rVV10 gives NiAs-type TiSe (space group P63/mmc) (biaxial ε∥ = -1%, (11-20) plane) a volume of 18 A^3/atom. Measurements on unstrained TiSe (P63/mmc) find a volume of 17.06 Å³/atom (diffraction).